DFT results

With DFT-PBEsol, we obtain for the (010) surface of monoclinic NaOH in P21/m (8.4 Å film) a surface formation energy of 0.4 J/m². With DFT-PBE, we obtain for the (11-20) surface of HfMoN2 in P-6m2 (8.8 Å film) a work function φ of 4.1 eV. In the lab, NiSi (Pnma) shows a work function of 4.82 eV. With r2SCAN+rVV10, we obtain for the ε-FeSi-type nickel monosilicide (001) surface (t_film = 13.4 Å) a work function φ of 4.8 eV. Experiment gives CrSi (P213) a work function of 3.47 eV (298 K). Calculations on the B20 chromium monosilicide (001) surface (t_film = 9.1 Å) with DFT-r2SCAN (remark: doubtful) yield a work function φ of 4.4 eV. Calculations on neutral interstitial Ar (Arᵢ) in lautite (CuAsS) (24-atom cell, μi = μi(pure element)) with DFT-PBEsol yield a formation energy of 3.2 eV. Calculations on the RbLaCl₄ (112̄0) surface in R3̄m, no. 166 (t_film = 7.6 Å) with DFT-PBE yield a VBM depth below vacuum of 7.1 eV. Experimentally, BaSe2 (C2/c) has a volume of 33.10 Å³/atom (diffraction). Calculations on BaSe₂ (barium diselenide) in C2/c, no. 15 with DFT (LDA) yield a V/N of 31 Å3/atom. With vdW-DF2, we obtain for ordered Sn₀.₂₅Si₀.₇₅C in P4̄3m, no. 215 a calculated largest energy gap near the Fermi level of 2.097 eV and a calculated occupied-unoccupied gap of 2.097 eV. With DFT-PBE, we obtain for the CoNiGe₂ (100) surface in Pmn2₁, no. 31 (t_film = 5.1 Å) a work function φ of 4.6 eV. Calculations on ZrSnGeSiO8 in P-1 with rigid-ion Morse (force field) (remark: doubtful: the cell and its end members may not have kept one structure) yield a ΔE_mix vs. P1̄ SnGe₂SiO₈ and P1̄ Zr₂SnSiO₈ of 1.125 meV/atom. With DFT-r2SCAN, we obtain for the D022 vanadium trialuminide (100) surface (t_film = 9.4 Å) a near-Fermi-level density of states (DOS, window half-width ≈ 0.2 eV) of 0.592 states/eV per atom. With MACE-MPA-0 (machine-learned potential), we obtain for NbNiSi in F-43m a formation energy per atom of -0.4 eV/atom. With DFT-PBEsol, we obtain for CoAl5 in P2/m a minimum optical phonon frequency ω_min at the Γ point (imaginary modes negative) of 109.3 cm-1. With HSEsol, we obtain for a film with its surfaces parallel to the (100) planes of Ba₂SnPbO₆ (about 9 Å thick, with sulfur in place of the outermost oxygen) a VBM depth below vacuum of 7.3 eV. With DFT-PBE, we obtain for the LiFeP (100) surface in P4/nmm, no. 129 (t_film = 7.3 Å) (remark: doubtful) a calculated band-gap energy of 0.0 eV. Calculations on ordered Mg₀.₂Cd₀.₈Se₀.₆Te₀.₄ in R3m, no. 160 with DFT-PBE yield a CBM effective mass of 0.08 m_e.